DFT results

Calculations on Mg1 O3 Ti1 (P4mm) with PBE+D3(BJ) (remark: doubtful) yield a CBM effective mass of 1.01 m_e.

Calculations on Nb1 O8 Zr3 (P4/mmm) (at p = 4.5 GPa) with DFT-LDA (remark: doubtful) yield a density of electronic states g(E) within roughly 0.4 eV on either side of the Fermi level of 0.274 states/eV per atom.

Calculations on a freestanding sheet of Mo1 S2 Se2 W1 (biaxially strained in plane by +0.8%) with HSE06 hybrid DFT (remark: doubtful) yield an ionization potential of 5.80 eV.

Calculations on Al2 In1 Sb3 (P3m1) with SevenNet-l3i5 (machine-learned potential) yield a cell volume per atom of 32.3 A^3/atom.

Calculations on O5 Ta1 V1 (P2₁/m) (at p = 8 GPa) with DFT (PBEsol) yield a unit cell dimension a of 3.836 Å, a lattice parameter b of 3.662 Å, a unit cell dimension c of 12.23 Å, a crystallographic density D_x of 6.032 g cm⁻³, an average nearest-neighbor distance of 1.790 Å and a mean bond length between the V site and its 6 nearest neighbours of 1.889 Å.

Calculations on Ba1 O6 Ru2 Sr1 (Fm3̄m) with SevenNet-l3i5 (machine-learned potential) yield a formation energy of -1.71 eV atom⁻¹.

In the lab, InOF (Fddd) shows a = 7.039, b = 8.356, c = 10.186 Å (diffraction, on the paper's own axes) and a density of 6.6 g/cm³. With DFT (PBEsol), we obtain for InOF (Fddd) a unit cell dimension a of 7.057 Å, a lattice parameter b of 8.408 Å, a unit cell dimension c of 10.23 Å, a crystallographic density D_x of 6.557 g cm⁻³, an average nearest-neighbor distance of 2.143 Å and a shortest bond length from F to its first coordination sphere of 2.137 Å.

With DFT-LDA, we obtain for Ge1 Si3 W2 (Amm2) ((001) biaxial strain, ε = -2.25%) a calculated bandgap of 0.00 eV.

Calculations on Ga2AlPAs2 (Pm) (-1% biaxial strain in the (001) plane) with PBE+D3(BJ) yield a hole effective mass (harmonic mean over directions) of 0.170 m_e.

Calculations on Bi2 Fe1 O6 Ru1 (R3) (under uniaxial strain of +1.6% in the [0001] direction) with DFT (PBEsol) (remark: doubtful) yield an E_strained − E_unstrained of 0.390 meV/atom and a uniaxial stress (tension positive) of 0.922 GPa.

In the lab, unstrained BiVO4 (dreyerite, I41/amd) shows a density of 6.25 g/cm³ (X-ray). In the lab, unstrained BiVO4 (dreyerite, zircon type, I41/amd) shows a = 7.303, c = 6.458 Å. Calculations on tetragonal zircon BiVO4 (I41/amd) (+2.4% uniaxial strain along [110]) with DFT (PBE) yield a unit cell dimension a of 7.421 Å, a unit cell dimension c of 6.468 Å, a crystallographic density D_x of 6.046 g cm⁻³, an average nearest-neighbor distance of 1.847 Å, a shortest bond length from V to its first coordination sphere of 1.730 Å and a longest V–neighbour distance in the first coordination sphere of 1.730 Å.

Measurements on Ge2 N2 O1 (Cmc21) find a = 9.312, b = 5.755, c = 5.105 Å (diffraction, on the paper's own axes). Calculations on Ge2 N2 O1 (Cmc2₁) ((100) biaxial strain, ε = +2%) with DFT (PBE) yield a unit cell dimension a of 9.349 Å, a lattice parameter b of 5.956 Å, a unit cell dimension c of 5.282 Å, a crystallographic density D_x of 4.274 g cm⁻³, an average nearest-neighbor distance of 1.810 Å and a shortest bond length from Ge to its first coordination sphere of 1.781 Å.

Calculations on Ag1 Pt1 (P6̄m2) (under uniaxial strain of +2.25% in the [0001] direction) with DFT (PBE) yield a density of electronic states g(E) within roughly 0.2 eV on either side of the Fermi level of 0.386 states/eV per atom and an avg. Fermi velocity v_F of 8.955 10⁵ m/s.

With MACE-MPA-0 (machine-learned potential), we obtain for K1 Lu1 O6 Ti2 (Amm2) (remark: without LO-TO splitting) a highest-frequency Γ mode without LO–TO splitting of 773 cm^-1.

With MACE-MPA-0 (machine-learned potential), we obtain for Al2 La1 O6 Y1 (I4̄2m) ((001) biaxial strain, ε = -2.4%) an E_strained − E_unstrained of 13.46 meV/atom and an average in-plane stress (tensile positive) of -8.693 GPa.

Calculations on Ga4 P1 Sb3 (P4̄3m) ((001) biaxial strain, ε = -0.5%) with PET-OMat-S (machine-learned potential) yield an E_strained − E_unstrained of 0.342 meV/atom and an average in-plane stress (tensile positive) of -0.408 GPa.

Calculations on rhombohedral graphite (C) (R3̄m) ((0001) biaxial strain, ε = +0.75%) with GFN1-xTB (tight binding) yield a min. optical phonon freq. at Γ (imag. as negative) of 772.2 cm^-1.

With PET-OMat-S (machine-learned potential), we obtain for As4 Cd1 Ge2 Sn1 (Cm) a Voigt–Reuss–Hill shear modulus of 7.89 GPa and an isotropic Young's modulus in the Voigt–Reuss–Hill (VRH) scheme of 21.52 GPa.

With HSE06@PBE, we obtain for O2 Sn1 Zn1 (P2₁/m) a calculated bandgap of 1.75 eV.

With WC, we obtain for Al1 Mg1 (Fd3̄m) a density of electronic states g(E) within roughly 0.2 eV on either side of the Fermi level of 0.420 states/eV per atom and an avg. Fermi velocity v_F of 9.973 10⁵ m/s.

Calculations on As5 Ga8 Sb3 (Cm) (under uniaxial strain of +1.5% in the [001] direction) with DFT (PBE) yield an E_strained − E_unstrained of 1.530 meV/atom and a uniaxial stress (tension positive) of 1.310 GPa.

With DFT (PBE), we obtain for LaAgOS (P3m1) (+1.6% biaxial strain in the (0001) plane, other dimensions held) a min. optical phonon freq. at Γ (imag. as negative) of 23.15 cm^-1.

With GFN1-xTB (tight binding), we obtain for Mo3 Nb1 S8 (P6̄m2) (under uniaxial strain of -0.75% in the [0001] direction) (remark: doubtful: it relaxed to a cell whose proportions differ from the given one's by over 8%) a cell volume per atom of 17.3 A^3/atom.

With DFT (PBE), we obtain for InBGe (P63/mmc) a cell volume per atom of 19.7 A^3/atom.